First-principles data

[DFT (r2SCAN)] Sc4ZrPd5 (space group P4/mmm): N(E) within ~0.2 eV of E_F = 0.733 states/eV per atom
[hybrid DFT (HSE06)] VGeSb, (100) film, about 7 Å thick (on the ordered crystal's own axes), with Nb for the outermost V: N(E) within ~0.2 eV of E_F = 0.312 states/eV per atom, spin polarization P close to the Fermi level = -62.75 %, highest spin moment of any atom = 1.367 Bohr magnetons
[HSE12s] Zr2Ga (11-20) surface (space group P63/mmc), 9.6 Å film: N(E) within ~0.2 eV of E_F = 0.851 states/eV per atom
[DFT (PBEsol)] Ta3Au (110) surface (space group P4/mmm), 7.1 Å film: N(E) within ~0.2 eV of E_F = 1.045 states/eV per atom
[DFT (r2SCAN)] Cd2SSe (100) surface (space group Pmmn), 9.7 Å film: N(E) within ~0.2 eV of E_F = 0.113 states/eV per atom
[hybrid DFT (HSE06)] ScZr3Ru4 (space group R-3m): N(E) within ~0.2 eV of E_F = 0.212 states/eV per atom
[DFT (r2SCAN)] Ir4CuGa3 (space group I4/mmm): N(E) within ~0.2 eV of E_F = 0.290 states/eV per atom
[r2SCAN+rVV10] YNi6Ge6 (space group P6/mmm), (10-11) surface, 7.7 Å film: N(E) within ~0.2 eV of E_F = 0.616 states/eV per atom
[DFT (PBEsol)] YIr2P2 (100) surface (space group P4/nmm), 4.1 Å film: N(E) within ~0.2 eV of E_F = 0.787 states/eV per atom
[DFT (r2SCAN)] Sc2SbS (space group R3m), (11-20) surface, 7.4 Å film: N(E) within ~0.2 eV of E_F = 0.356 states/eV per atom
[DFT-LDA] TiMo3 (010) surface (space group Cmmm), 11.2 Å film: N(E) within ~0.2 eV of E_F = 1.069 states/eV per atom
[hybrid DFT (HSE06)] In2Te (space group Cmcm), (100) surface, 6.5 Å film: N(E) within ~0.2 eV of E_F = 0.295 states/eV per atom
[HSE12s] TaPt (101) surface (space group P4/mmm), 4.6 Å film (remark: doubtful): N(E) within ~0.2 eV of E_F = 0.779 states/eV per atom
[r2SCAN+D3(BJ)+SOC] Y3Ru2Au (space group P4/mmm): N(E) within ~0.2 eV of E_F = 0.506 states/eV per atom
[r2SCAN+D3(BJ)] AgS2 (space group Fmmm): N(E) within ~0.2 eV of E_F = 0.142 states/eV per atom
[DFT-LDA] W2Mo (001) surface (space group Cmcm), 6.7 Å film (remark: doubtful): N(E) within ~0.2 eV of E_F = 0.895 states/eV per atom
[DFT (r2SCAN)] Pd7Cu4In (001) surface (space group P-1), 19.8 Å film: N(E) within ~0.2 eV of E_F = 0.423 states/eV per atom
[DFT (PBEsol)] Hf2TiSi2 (100) surface (space group P4/mbm), 10.1 Å film: N(E) within ~0.2 eV of E_F = 1.019 states/eV per atom
[DFT (r2SCAN)] NpRu2Si2 (space group I4/mmm): N(E) within ~0.2 eV of E_F = 0.559 states/eV per atom, spin polarization P close to the Fermi level = 19.78 %, highest spin moment of any atom = 3.667 Bohr magnetons [experiment: ordered moment 1.5 μB (for Np)]
[GAM] BaTaSe3 (space group P63/mmc): N(E) within ~0.2 eV of E_F = 0.409 states/eV per atom
[DFT-LDA] TiV2C2, (11-20) slab, about 7 Å thick (on the ordered crystal's own axes): N(E) within ~0.2 eV of E_F = 0.686 states/eV per atom
[DFT (r2SCAN)] TiVN (100) surface (space group P4/nmm), 7.5 Å film: N(E) within ~0.2 eV of E_F = 0.682 states/eV per atom
[TASK] Ti2Ni3Cu (11-20) surface (space group P-3m1), 8.3 Å film: N(E) within ~0.2 eV of E_F = 0.771 states/eV per atom
[BEEF-vdW] BaScAs (space group P4/nmm): N(E) within ~0.2 eV of E_F = 1.055 states/eV per atom